Simulation summary

Calculations on CuTi (P63/mmc) with rVV10 yield an elastic constant C33 of 154.5 GPa, an elastic constant C44 of 33.95 GPa and a largest local magnetic moment (spin contribution) of 0.432 μ_B. With PBEsol, we obtain for Co3Ni3PtW (P-4m2) a magnetic moment per atom of 0.41 μB/atom. Calculations on BrI2Rb3 (P4/mmm) with PBEsol yield a volume per atom of 38.9 Å3/atom. With PBEsol, we obtain for 3C-CSi (uniaxial strain ∥ [110]: +2%) a calculated VBM–CBM gap of 1.04 eV. Experiment gives unstrained CSi (β (cubic, diamond-type), F-43m) a band gap of 2.2 eV. With PBEsol, we obtain for CHfMo2N2 (I4/mmm) a volume per atom of 10.6 Å3/atom. Calculations on GeSi3 (Cm) (+1% uniaxial strain along [100], other dimensions held) with PBEsol yield a hole effective mass (harmonic mean over directions) of 0.179 m_e, an energy relative to the unstrained structure of 1.097 meV/atom and an axial stress under uniaxial loading (tensile positive) of 1.700 GPa. Calculations on K2CoPtF6 (P4/mmm) with CHGNet 0.3.0 (machine-learned potential) (remark: without LO-TO splitting) yield an ω_max(Γ) of 363 cm⁻¹. With PBE, we obtain for Ba2BiO6Ta (R-3) (under biaxial strain of +2% in the (0001) plane) an ε⊥ (normal to the (0001) plane) of -1.702 %. With PBE, we obtain for a freestanding sheet of Nb2SnTe6 (remark: doubtful) a D(E) averaged from about 0.2 eV below to about 0.2 eV above EF of 0.492 states/eV per atom. With PET-OMAD-S (machine-learned potential), we obtain for theta-Al2O3 (C2/m) (+4.5% [010]/[100] shear strain) an energy relative to the unstrained structure of 7.288 meV/atom and a τ of 5.549 GPa. Calculations on NiO (Fm-3m) with PBEsol (remark: doubtful) yield a volume per atom of 8.6 Å3/atom. As measured, it has a volume of 9.11 Å³/atom (diffraction). With r2SCAN, we obtain for Si6TaTiV (P2) (under biaxial strain of -3% in the (001) plane) a D(E) averaged from about 0.2 eV below to about 0.2 eV above EF of 0.249 states/eV per atom, an energy relative to the unstrained structure of 38.12 meV/atom and a direction-averaged in-plane stress σip (positive for tension) of -15.56 GPa.